{"compound": "L12 SnPt3", "method": "DFT-PBEsol", "frequency of the lowest Γ-point optical mode (negative values denote imaginary frequencies) [cm-1]": 91.47}
{"compound": "Sb4Ga2Se6Te3", "system": "two-dimensional structure", "method": "DFT-PBE", "remark": "doubtful", "CBM depth below vacuum [eV]": 4.44}
{"compound": "ordered Hf0.5Ti0.5VO4", "space_group": "P2", "system": "at p = 4.5 GPa", "method": "DFT-PBEsol", "V/N [Å^3/atom]": 11.3}
{"compound": "Ni", "method": "SCAN", "density of states N(E) averaged over approximately E_F ± 0.2 eV [states/eV per atom]": 1.174, "⟨v_F⟩ [10⁵ m/s]": 3.649, "spin polarization near E_F [%]": -76.30, "Hill shear modulus [GPa]": 122.8, "VRH Young's modulus [GPa]": 317.1, "C11 [GPa]": 346.6, "experiment": "shear modulus = 76 GPa (electroformed), Young's modulus = 207 GPa (bulk), C11 = 246.5 GPa (fcc)"}
{"compound": "Na2MnV3O8", "space_group": "R3", "method": "SevenNet-0 (machine-learned potential)", "remark": "not the ground state", "bulk modulus K [GPa]": 95}
{"compound": "YSi2NbO8", "space_group": "I-4m2", "method": "DFT-PBE", "formation energy per atom [eV atom⁻¹]": -2.86}
{"compound": "InGa2AlO6", "space_group": "Cm", "system": "+1% uniaxial strain along [001]", "method": "DFT (LDA)", "effective mass of electrons [m₀]": 0.23}
{"compound": "tetragonal BaPbO3", "space_group": "I4/mcm", "method": "MACE-MPA-0 (machine-learned potential)", "V/N [Å^3/atom]": 16.4, "experiment": "BaPbO3 (C2/m): volume = 15.47 Å³/atom (diffraction)"}
{"compound": "NaBr", "space_group": "Fm-3m", "system": "on the lattice of AgBr", "method": "MACE-MPA-0 (machine-learned potential)", "Hill shear modulus [GPa]": 15.18, "VRH Young's modulus [GPa]": 38.96, "C11 [GPa]": 62.85, "C12 [GPa]": 13.45, "C44 [GPa]": 10.84, "Poisson's ratio (Voigt–Reuss–Hill average)": 0.283, "experiment": "unstrained NaBr (Fm-3m): shear modulus = 11.4 GPa, C11 = 41.53 GPa (single crystal, 240 K); unstrained NaBr (cubic, Fm-3m): Young's modulus = 28 GPa (polycrystal, 293 K), Poisson's ratio = 0.26 (polycrystal, 293 K); unstrained NaBr (rock-salt, Fm-3m): C12 = 9.7 GPa (single crystal, 293 K), C44 = 9.7 GPa (single crystal, 293 K)"}
{"compound": "SnZrS4", "space_group": "Cmmm", "method": "DFT-PBEsol", "density [g/cm3]": 4.116, "nearest-neighbor distance averaged over all atoms [Å]": 2.507, "unit cell dimension a [Å]": 8.507, "lattice parameter b [Å]": 8.627, "c-axis lattice parameter [Å]": 3.718, "mean distance d_avg of the 6 nearest atoms from the Zr site [Å]": 2.529}
{"compound": "Cd2Zr2P3Cl3", "space_group": "C2/m", "system": "+3% uniaxial strain along [001], other dimensions held", "method": "PBE+D3(BJ)", "energy difference ΔE with respect to the unstrained lattice [meV atom⁻¹]": 5.884, "uniaxial tensile stress (negative in compression) [GPa]": 2.750}
{"compound": "LaP5", "space_group": "P2_1/m", "system": "+1.5% (001) biaxial strain, out-of-plane dimension fixed", "method": "DFT-PBEsol", "remark": "doubtful: this method may have relaxed the cell to another structure than the given one", "energy difference ΔE with respect to the unstrained lattice [meV atom⁻¹]": 4.434, "⟨σ_∥⟩ (tension positive) [GPa]": 2.341}
{"compound": "Hf3Ti3PtAl2", "space_group": "Amm2", "method": "MACE-MPA-0 (machine-learned potential)", "bulk modulus K [GPa]": 132}
{"compound": "AsScS3", "system": "two-dimensional structure", "method": "PBE+D3(BJ)", "E_vac − E_VBM [eV]": 6.28}
{"compound": "Fe3C", "space_group": "Pnma", "method": "DFT-r2SCAN", "net magnetic moment μ [μB per atom]": 1.60, "experiment": "saturation moment per atom = 1.2 μB (cementite, 291 K, average per Fe atom at 18 C)"}
{"compound": "Ti3CN2", "space_group": "P-3m1", "system": "+1.5% (11-20) biaxial strain, out-of-plane dimension fixed", "method": "DFT-PBE", "nearest-neighbor distance averaged over all atoms [Å]": 2.142, "shortest center-to-vertex distance in the N coordination polyhedron [Å]": 2.137, "longest center-to-vertex distance in the N coordination polyhedron [Å]": 2.200}
{"compound": "GaNi3Li2", "space_group": "R-3m", "method": "DFT-PBEsol", "frequency of the lowest Γ-point optical mode (negative values denote imaginary frequencies) [cm-1]": 100.0}
{"compound": "Au2PtMn3Sb3", "space_group": "P3m1", "system": "same cell size and shape as Mn3PtNi2Sb3", "method": "DFT-PBE", "density of states N(E) averaged over approximately E_F ± 0.2 eV [states/eV per atom]": 0.412, "spin polarization near E_F [%]": -24.25, "maximum local spin moment [μ_B]": 3.765}
{"compound": "ordered NbSe1.5Te0.5", "space_group": "P3m1", "system": "under biaxial strain of +1% in the (0001) plane", "method": "PBE+D3(BJ)", "calculated electronic band gap [eV]": 0.00}
{"compound": "TaSiC2", "space_group": "P6_3mc", "method": "DFT (LDA)", "remark": "without LO-TO splitting", "highest optical phonon frequency at Γ [cm-1]": 725}
{"compound": "Sn2Cu3Co3", "space_group": "Pmm2", "system": "-2.25% [010] uniaxial strain", "method": "DFT-PBEsol", "longest center-to-vertex distance in the Co coordination polyhedron [Å]": 2.804, "strain averaged over the two transverse directions [%]": 0.865}
{"compound": "In2Ag2NF", "space_group": "P4mm", "system": "at p = 10 GPa", "method": "DFT (LDA)", "density of states N(E) averaged over approximately E_F ± 0.2 eV [states/eV per atom]": 0.129}
{"compound": "Zr2HfCN2", "space_group": "I4mm", "method": "MACE-MPA-0 (machine-learned potential)", "V/N [Å^3/atom]": 12.2}
{"compound": "MgSnN2", "space_group": "R3m", "method": "MACE-MPA-0 (machine-learned potential)", "frequency of the lowest Γ-point optical mode (negative values denote imaginary frequencies) [cm-1]": 119.7}
{"compound": "AlRu3", "space_group": "Immm", "method": "r2SCAN+rVV10", "density of states N(E) averaged over approximately E_F ± 0.2 eV [states/eV per atom]": 0.915, "⟨v_F⟩ [10⁵ m/s]": 3.226}
{"compound": "chalcopyrite ZnGeP2", "space_group": "I-42d", "system": "-3% biaxial strain in the (001) plane", "method": "AM05", "directional harmonic mean hole mass ⟨1/m_h*⟩⁻¹ [m₀]": 0.200, "experiment": "unstrained ZnGeP2 (I-42d): hole mass = 0.5 m_e (260 to 430 K, transport)"}
{"compound": "Li2ZnO2", "space_group": "P21/c", "method": "DFT-PBE", "remark": "doubtful", "directional harmonic mean hole mass ⟨1/m_h*⟩⁻¹ [m₀]": 1.360}
{"compound": "InScB2O6", "space_group": "R-3", "system": "uniaxial [1-100] strain of +2.4%, laterally clamped", "method": "DFT-PBEsol", "calculated electronic band gap [eV]": 3.83}
{"compound": "ordered Zr0.5Ti0.5Si2", "space_group": "Amm2", "system": "+3% (001) biaxial strain, out-of-plane dimension fixed", "method": "DFT-PBE", "density of states N(E) averaged over approximately E_F ± 0.2 eV [states/eV per atom]": 0.272}
{"compound": "ordered Si0.5Sn0.5", "space_group": "P6_3mc", "method": "DFT-HSE06", "calculated E_g (direct) [eV]": 0.658}
{"compound": "Nb3Ti2N5", "space_group": "C2/m", "method": "DFT-PBEsol", "V/N [Å^3/atom]": 10.0}
{"compound": "YAgCs2Br6", "space_group": "P4/mmm", "system": "67% unlike-species pairs, P4/mmm ordering", "method": "DFT-PBEsol", "density [g/cm3]": 4.546, "nearest-neighbor distance averaged over all atoms [Å]": 2.977}